Calculated properties

At the DD-RSH-CAM level, CdGaAsSe (space group R3m) shows a computed lowest direct band-gap energy E_dir of 1.095 eV. At the HISS+SOC level, Cd4Zn2Se5Te (space group P3m1) (under an applied pressure of 1.5 GPa) shows a computed lowest direct band-gap energy E_dir of 0.781 eV. According to DFT-PBEsol, BaCu2HfS4 (space group I222) has a computed lowest direct band-gap energy E_dir of 1.412 eV. According to DFT (r2SCAN), SnSi3 (space group R3m) has a computed lowest direct band-gap energy E_dir of 0.327 eV. At the hybrid DFT (HSE06) level, MgZn4Se2Te3 (space group R3m) (under uniaxial strain of +2% in the [1-100] direction, other dimensions fixed) shows a computed lowest direct band-gap energy E_dir of 1.467 eV, an E_strained − E_unstrained of 2.747 meV/atom and a uniaxial stress σ (positive in tension) of 1.577 GPa. According to DD-PBE0, Na2Mg2PAs (space group P4mm) has a computed lowest direct band-gap energy E_dir of 2.093 eV. In experiments on unstrained RuGe (B20 cubic, P213), the band gap is 0.15 eV (ceramic, electrical resistivity). According to DFT (r2SCAN), B20 RuGe (space group P213) (+1% uniaxial strain along [110]) has a computed lowest direct band-gap energy E_dir of 0.269 eV. At the DFT-PBEsol level, CaSb2SnO6 (space group R3) shows a computed lowest direct band-gap energy E_dir of 3.127 eV. When In0.5Ga0.5N (alloy, wurtzite, P63mc) is measured, the band gap is 1.75 eV (film, 295 K, optical absorption). At the B3PW91 level, InGaN2 (space group P-4m2) (under an applied pressure of 15 GPa) shows a computed lowest direct band-gap energy E_dir of 2.084 eV. At the GW (G0W0@PBEsol) level, Rb4SSe (space group P4/mmm) shows a computed lowest direct band-gap energy E_dir of 3.289 eV. At the DD-r2SCANH level, GaNbO4 (gallium niobate) (space group I-4m2) shows a computed lowest direct band-gap energy E_dir of 4.077 eV. According to r2SCAN+D3(BJ)-ATM, Be2PN3 (space group Cmc21) (+1.5% uniaxial strain along [001]) has a computed lowest direct band-gap energy E_dir of 5.688 eV. According to AK13, HfGe3Si2N8 (space group R3m) has a computed lowest direct band-gap energy E_dir of 2.815 eV. When BeO (P63mc) is measured, the band gap is 10.4 eV. According to r2SCAN50, BeO (beryllium oxide) (space group I4/m) has a computed lowest direct band-gap energy E_dir of 11.67 eV. According to HSEsol+SOC, BaCaAs2 (space group P-6m2) (+2% [1-100] uniaxial strain) has a computed lowest direct band-gap energy E_dir of 1.092 eV, an E_strained − E_unstrained of 2.404 meV/atom and a uniaxial stress σ (positive in tension) of 1.270 GPa. At the r2SCAN+rVV10 level, Cu2MgTiS2Se2 (space group Fmm2) shows a computed lowest direct band-gap energy E_dir of 0.905 eV.